Task: estimate the r²SCAN+rVV10 result for the (11-1) surface of Ag2ZnBr2Cl2 (space group C2) (remark: perhaps lowered by a distortion).
Answer: surface energy 0.3 J/m²

Q: What does DFT-r2SCAN give for an ordered Mg$_{1.5}$Zn$_{0.5}$Au(041) slab (space group Cmmm, No. 65)?
A: The work function is 3.9 eV.

Q: What does DFT-r2SCAN give for Y3In5 (space group Cmcm)?
A: The net moment is 0.0 μB per atom.

Q: What does G₀W₀@r²SCAN, with spin-orbit coupling where it matters, at 300 K give for Mg$_2$SnSiN$_4$ (space group I$\bar{4}$2m, No. 121)?
A: The density-of-states mass of the holes by G0W0 is 3.98 mₑ.

Q: What does Eliashberg theory (on r²SCAN's linear response, with PBEsol's spin-orbit correction) give for Y$_4$GeTe$_3$ (space group Pm$\bar{3}$m, No. 221) (spin-orbit: if heavy)?
A: The superconducting temperature by isotropic Eliashberg theory is 0.0 K, the superconducting temperature by anisotropic Eliashberg theory in r2SCAN, with any correction for spin-orbit coupling is 0.0 K, the electron-phonon coupling λ is 0.35, the logarithmic mean energy of the phonons that couple in r2SCAN, with any correction for spin-orbit coupling is 12.7 meV, the Sommerfeld coefficient γ in r2SCAN, with any correction for spin-orbit coupling is 8.55 mJ/(mol K²) and the product of λ and the phonons' mean square energy in r2SCAN, with any correction for spin-orbit coupling is 71 meV².

Task: estimate the strained cells' stresses (r²SCAN+rVV10) result for ordered ZnSe$_{0.75}$S$_{0.25}$ (space group P$\bar{4}$3m, No. 215) (temperature: 600, bands: hse06, carriers: holes, doping: 19).
Answer: longitudinal modulus, as AMSET was given it 112 GPa

Task: estimate the DFT-HSE06 result for AgHg$_2$GaS$_4$ (space group I$\bar{4}$2m, No. 121).
Answer: calculated least direct gap 1.19 eV and calculated band gap with spin-orbit coupling 1.18 eV

Q: What does DFT-r2SCAN give for Ba$_2$Sc$_2$O$_5$ (space group Pbam, No. 55)?
A: The lattice thermal conductivity in r2SCAN at 300 K in the best direction is 4.75 W/(m K).

Q: What does r²SCAN+rVV10 give for double perovskite Cs$_2$AgAsCl$_6$?
A: The net moment is 0.0 μB per atom.

Q: What does r²SCAN+rVV10 give for ZrOTe (space group P4/nmm, No. 129)?
A: The lattice thermal conductivity along c at 300 K by the Boltzmann equation in r2SCAN is 2.09 W/(m K), the free path beyond which half of the heat is carried at 300 K by the Boltzmann equation in r2SCAN is 56.8 nm and the share of the heat-carrying phonons' scattering that is by four-phonon collisions at 300 K by the Boltzmann equation in r2SCAN is 4.0 %.

Task: estimate the DFT-r2SCAN result for TbNbRu$_2$ (space group P4/mmm, No. 123).
Answer: depth of absorption at 30.4 nm by TDDFT 9.0 nm, depth of absorption at 58.4 nm by TDDFT 9.7 nm, reflectance at 30.4 nm by TDDFT 3.76 % and reflectance at 58.4 nm by TDDFT 7.7 %

Task: estimate the DFT-r2SCAN result for a TiVP(001) slab (space group Pnma, No. 62).
Answer: surface energy 2.5 J/m²

Task: estimate the DFT-r2SCAN result for RbRuF$_6$ (space group R$\bar{3}$m, No. 166).
Answer: net moment 0.0 μB per atom

Q: What does Boltzmann equation in the hybrid HSE06 give for HfNbO4 (space group I41md) (remark: without scattering by spins)?
A: The ratio of the best direction's lattice thermal conductivity to the worst's at 300 K by the Boltzmann equation in HSE06 is 1.15, the lattice thermal conductivity in its worst direction at 300 K by the Boltzmann equation in HSE06 is 10.40 W/(m K) and the mean lattice thermal conductivity in HSE06 at 300 K is 10.9 W/(m K).

In experiments on Ag2ZnSiS4 (monoclinic, Pc), the band gap is 3.28 eV (direct).
Task: estimate the DFT-HSE06 result for stannite Ag$_2$ZnSiS$_4$.
Answer: calculated least direct gap 2.48 eV

Task: estimate the r²SCANh result for PbGa$_2$O$_4$ (space group Ama2, No. 40).
Answer: energy of formation -1.9 eV per atom

Task: estimate the G0W0 with spin-orbit coupling result for Ga$_2$SbS$_4$ (space group P4/nnc, No. 126).
Answer: calculated band gap 3.1 eV

Measurements on RbAgHfTe3 (P21/m) find a volume of 31.51 Å³/atom (diffraction).
Q: What does DFT-r2SCAN give for RbAgHfTe$_3$ (space group P2$_1$/m, No. 11)?
A: The volume is 33 Å³ per atom.

Q: What does Boltzmann equation in r²SCAN give for CaGd$_4$O$_7$ (space group P$\bar{1}$, No. 2) (remark: without scattering by spins)?
A: The ratio of the lattice thermal conductivity in r2SCAN at 300 K in the best direction to that in the worst is 1.44, the lattice thermal conductivity in r2SCAN at 300 K in the worst direction is 2.25 W/(m K) and the mean lattice thermal conductivity at 300 K by the Boltzmann equation in r2SCAN is 2.70 W/(m K).

Q: What does AMSET without the carriers' screening of phonons (r²SCAN's bands fitted to HSE06's, with spin-orbit coupling) give for ZnAlBS4 (space group I-4)?
A: The mobility of holes at 600 K by AMSET is 3 cm²/(V s), the peak power factor with holes at 600 K by AMSET is 9.5 μW/(cm K²), the Seebeck coefficient with 10¹⁹ holes per cm³ at 600 K by AMSET is 561 μV/K, the peak figure of merit with holes at 600 K for an assumed lattice is 0.45, the mobility of holes at 600 K by AMSET along the second-best axis is 3 cm²/(V s) and the rate at which polar phonons scatter holes in the pure crystal at 600 K is 299.0 per ps.

Task: estimate the r²SCAN+rVV10 result for PdSnSe$_2$ (space group Imma, No. 74).
Answer: energy of formation -0.4 eV per atom

Task: estimate the DFT-HSE06 result for CuBe$_2$GaSe$_4$ (space group I$\bar{4}$2m, No. 121).
Answer: calculated band gap 2.8 eV

Q: What does r²SCAN+rVV10 give for ScMgIn (space group P6$_3$/mmc, No. 194)?
A: The shear modulus is 41 GPa and the Young's modulus is 100 GPa.

Q: What does DFT-HSE06 give for GdTa$_4$O$_{12}$ (space group Pm, No. 6)?
A: The calculated least direct gap is 1.57 eV.

Task: estimate the G₀W₀@r²SCAN, before the exciton result for Sc$_2$GeTe$_4$ (space group P2/m, No. 10).
Answer: calculated band gap by G0W0, before the exciton 1.27 eV

Task: estimate the DFT-PBEsol result for the (102) surface of ThMg (space group P4/nmm).
Answer: surface energy 1.0 J/m²

Task: estimate the HSE06 with spin-orbit coupling where it matters, averaged at 300 K, over all directions result for ZnAlPSe (space group R3m).
Answer: mean hole mass in HSE06 0.70 mₑ

Task: estimate the r²SCANh result for Cu$_4$TiS$_4$ (space group I$\bar{4}$2m, No. 121).
Answer: calculated least direct gap 2.57 eV, density 4.60 g/cm³ and energy above competing phases -60 meV/atom

Q: What does DFT-r2SCAN give for the (221) facet of DyNi4Si (space group Cmmm) (without spin polarization)?
A: The surface energy is 2.1 J/m².

Q: What does DFT-HSE06 give for CeHf$_3$O$_8$ (space group P$\bar{1}$, No. 2)?
A: The calculated band gap is 3.9 eV.

Q: What does G0W0 with spin-orbit coupling give for SnIrSe (space group P2$_1$/c, No. 14)?
A: The calculated band gap is 0.8 eV.

Q: What does DFT-r2SCAN give for Sc$_3$ZrO (space group R3m, No. 160)?
A: The energy of formation is -1.2 eV per atom.